DFT results

Ga2Hf3 (P4/mbm), +3% biaxial strain in the (001) plane | hybrid DFT (HSE06) | calculated band gap: 0.0 eV
CrRh6Y (P4/mmm) | HSE12s | density of states within about 0.2 eV of the Fermi energy: 0.571 states/eV per atom
C18H12 (C2/c), at 0.5 GPa | SCAN+rVV10 | hole effective mass (harmonic mean over directions): 1.853 mₑ
PtS6SnZr (P3m1), +0.5% biaxial strain in the (0001) plane | DFT-LDA | hole effective mass (harmonic mean over directions): 1.621 mₑ
bcc molybdenum, -2.25% biaxial strain in the (111) plane | M06-SX | calculated band gap: 0.0 eV [experiment: unstrained Mo (Im-3m): band gap 0 eV (a metal, no gap)]
Bi2CoFeO8 (Cmmm), +1.5% biaxial strain in the (100) plane | DFT (PBEsol) | V/N: 12 Å^3/atom
BiFeNa2O4 (P2/m) | MACE-MPA-0 (machine-learned potential) | VRH shear modulus G: 48.59 GPa | Hill-averaged Young's modulus: 123.3 GPa | max. Γ phonon freq. (computed cell): 501.8 cm^-1 | Poisson's ratio (Voigt–Reuss–Hill average): 0.269 | polycrystalline longitudinal elastic wave velocity vl: 5.130 km/s | transverse elastic wave velocity in the polycrystal: 2.885 km/s
C3H3BrN2O3 (P21/m) | rVV10 | effective mass of electrons: 4.12 mₑ
B2InN2P (P3m1) | LAK | density of states within about 0.4 eV of the Fermi energy: 0.036 states/eV per atom
ReSe2Te4Ti2 (P3m1) | rVV10 | V/N: 26 Å^3/atom
Ca2LaTaO6 (R-3) | hybrid DFT (HSE06) | elastic stiffness coefficient c33: 205.4 GPa | elastic stiffness coefficient c44: 62.47 GPa | Poisson's ratio (Voigt–Reuss–Hill average): 0.287 | polycrystalline longitudinal elastic wave velocity vl: 6.274 km/s | transverse elastic wave velocity in the polycrystal: 3.429 km/s | Debye characteristic temperature from elastic data: 467.6 K
Al4FeMn4Ni4Ru3 (P-43m), on the lattice of Mn4FeRu3Ni4Ga4 | DFT (r2SCAN) | total magnetic moment per atom: 1.0 μ_B/atom
C2N5Ti6Zr (Cm), -2% uniaxial strain along [010] | PET-OMat-S (machine-learned potential) | V/N: 10 Å^3/atom
CH2ClI (Pna21) | rVV10 | effective mass of electrons: 1.21 mₑ
Ga4TeSe3 (R3m) | HSE06+D3 | total energy with respect to the Pm-ordered phase: -4.393 meV per atom
MnPSe4 (C2/m) | r2SCAN+rVV10 | total magnetic moment per atom: 0.4 μ_B/atom
Ir2NbTiY (I-4m2) | DFT (r2SCAN) | heat of formation: -0.8 eV per atom
Hf2Rh3Y2 (R-3m) | BEEF-vdW | density of states within about 0.2 eV of the Fermi energy: 0.650 states/eV per atom
MgSr2Te3 (P-3m1), P3m1 order with 17% unlike pairs | DFT-LDA (remark: doubtful: it includes the strain energy of another functional's geometry) | energy difference ΔE with respect to the P-3m1 arrangement having 33% dissimilar-atom pairs: 3.949 meV per atom
Al2Co4NiRu (R-3m) | PET-OMat-S (machine-learned potential) | heat of formation: -0.2 eV per atom
IrO4Ru (Pmn21) | DFT (PBEsol) | density of states within about 0.4 eV of the Fermi energy: 0.528 states/eV per atom
InPu2Rh2 (P4/mbm), +2.4% uniaxial strain along [100] | hybrid DFT (HSE06) | total magnetic moment per atom: 2.0 μ_B/atom
HfZr2TaSe8 (P2/m) | rev-vdW-DF2 | V/N: 24 Å^3/atom
As2BiLa4Sb (P2/m), +2.4% uniaxial strain along [100], other dimensions held | DFT (r2SCAN) | mean nearest-neighbour distance: 3.177 Å | minimum first-shell distance around As: 3.132 Å | first-shell As bond distance (max.): 3.198 Å
Al4Co2Cu (C2/m) | HSEsol | density of states within about 0.2 eV of the Fermi energy: 0.279 states/eV per atom | spin polarisation of the electronic states near the Fermi level: -20.18 % | maximum local spin moment: 1.649 μ_B
C3H5AuClN (P21/m), at 4 GPa | r2SCAN+D3(BJ) | effective mass of electrons: 1.69 mₑ
hexagonal tantalum diboride | hybrid DFT (HSE06) | V/N: 9 Å^3/atom [experiment: volume 8.93 Å³/atom (diffraction)]
Ga2In2PSb3 (P3m1) | DFT (PBEsol) | lowest zone-center optical phonon frequency (negative if imaginary): 24.50 cm^-1
phosphorus (P) (R-3m), at 4 GPa | HSE06+D3 | V/N: 20 Å^3/atom [experiment: P (Cmce) at ambient pressure: volume 19.03 Å³/atom (293 K, diffraction)]
simple cubic antimony | LDA (VWN) | calculated band gap: 0.0 eV [experiment: Sb (amorphous): band gap 0.1 eV]
As2NaO7Sc (C2), -1% biaxial strain in the (001) plane | hybrid DFT (HSE06) | lattice parameter a: 6.907 Å | b-axis lattice constant: 8.701 Å | c-axis lattice parameter: 4.892 Å | theoretical density: 3.808 g/cc | mean nearest-neighbour distance: 1.767 Å | minimum first-shell distance around As: 1.666 Å [experiment: As2NaO7Sc (C2): a = 6.959, b = 8.712, c = 4.817 Å (single crystal, 293 K, single-crystal X-ray diffraction, on the paper's own axes)]
O3PbV (P21/m) | DFT (r2SCAN) | total magnetic moment per atom: 0.2 μ_B/atom